With DFT-PBEsol, we obtain for GeNbO8ScSi [I-4m2, No. 119] an atomic volume of 10.8 Å^3/atom.

Calculations on a (010) slab of As4Ga3In3Sb2 [Cm, No. 8] (19.2 Å thick) with r2SCAN+SOC (remark: doubtful: it includes the strain energy of another functional's geometry) yield a γ_surf of 0.58 J/m2.

With rev-vdW-DF2, we obtain for an isolated sheet of S4SnZr [C2/m, No. 12] (layer number N = 1) an ionisation energy of 6.71 eV.

Calculations on an isolated sheet of ordered PtSe0.75S0.75Te0.5 with SCAN (remark: doubtful) yield an ionisation energy of 4.97 eV.

With HSEsol, we obtain for a (11-20) slab of wurtzite cadmium monoxide [P6_3mc, No. 186] (5.5 Å thick) a CBM depth below vacuum of 4.64 eV.

With DFT-PBEsol, we obtain for Al4SnGeSi2O14 [Cm] a calculated band gap of 2.91 eV.

With PBE0@PBE, we obtain for an isolated sheet of AsBr3I3Sb a calculated band gap of 4.36 eV.

With PBE+SOC, we obtain for a boron-for-silicon substitution (next to 4 Si) in ordered Si0.5Sn0.5 [I-4m2, No. 119] (x_B = 16.7%) an average DOS within approximately ±0.4 eV of the Fermi level of 0.208 states/eV per atom.

With DFT-PBE, we obtain for a film, in (110) orientation, of lithium aluminide (slab thickness of about 11 Å) an average DOS within approximately ±0.2 eV of the Fermi level of 0.242 states/eV per atom.

Calculations on AlAsBN [Cm, No. 8] with PET-MAD-S 1.6 (machine-learned potential) (remark: without LO-TO splitting) yield a highest optical phonon frequency at Γ of 1165 cm^-1.

With optB88-vdW, we obtain for a (10-10) slab of CN2Zr3 [P-3m1, No. 164] (5.6 Å thick) a calculated band gap of 0.00 eV.

With DFT-r2SCAN, we obtain for a (100) slab of Cu2Sb2Sr [P4/nmm, No. 129] (4.5 Å thick) a mean nearest-neighbour distance of 2.674 angstrom, a distance between the top and bottom atomic planes of the slab of 3.025 angstrom and a minimum nearest-neighbour distance of 2.550 angstrom.

In experiments on Si3N4 (amorphous), the band gap is 5.0 eV (stoichiometric). Calculations on willemite-II trisilicon tetranitride with PBEsol+D3(BJ) yield a calculated max. energy gap near EF of 3.941 eV and a calculated ε(lowest unoccupied) − ε(highest occupied) of 3.941 eV.

With mBJ, we obtain for Cd5HgS3Se3 [Pm, No. 6] a direction-averaged hole mass mh (harmonic mean) of 0.411 m_e.

With DFT-PBE, we obtain for a cobalt-for-nickel substitution in CaF2-type nickel disilicide (x_Co = 12.5%) an average DOS within approximately ±0.4 eV of the Fermi level of 0.261 states/eV per atom.

When HfC (Fm-3m) is measured, the work function is 3.4 eV. With DFT-PBEsol, we obtain for a (001) slab of rock-salt hafnium(IV) carbide [Fm-3m, No. 225] (11.6 Å thick) a work function of 4.28 eV.

Experimentally, InP (F-43m) has a formation enthalpy of -75 kJ/mol (298 K, thermochemical tables). With PBE+D3(BJ), we obtain for zinc-blende InP [F-43m] (remark: doubtful: it includes the strain energy of another functional's geometry) a formation energy of -0.21 eV per atom.

With DFT (LDA), we obtain for an isolated sheet of PtS2Se2Sn [Pm, No. 6] (layer number N = 1) (remark: doubtful) a CBM depth below vacuum of 4.77 eV.

With DFT-PBEsol, we obtain for a neutral Mg vacancy in Mg3ZnO4 [Pm-3m] (32-atom cell) (remark: doubtful: the moment doesn't fit the electron count, so bands are partly filled on this k-mesh) a net magnetic moment of the simulation cell (spin only) of 0.764 Bohr magnetons and a highest spin magnetic moment among all atomic sites of 0.048 Bohr magnetons.

Calculations on a film, in (110) orientation, of iron platinum (ca. 8 Å thick, outermost iron exchanged for nickel) with DFT-PBE yield a net spin moment of 1.12 Bohr magnetons per atom.

Calculations on the (11-20) surface of TaWC [P3m1] (7.7 Å film) with DFT-PBE yield an average DOS within approximately ±0.2 eV of the Fermi level of 0.719 states/eV per atom.

With DFT-PBE, we obtain for HfO4Sn [P2_1/c, No. 14] a minimum nearest-neighbour distance of 2.078 angstrom.

With DFT-PBEsol, we obtain for Ga3Al3P4Sb2 [Pmm2] a formation energy of -0.32 eV per atom.

Calculations on a selenium-for-tellurium substitution in 1T-chromium ditelluride (1 in every 18 substituted) with rev-vdW-DF2 yield an energy of substitution of -0.44 eV.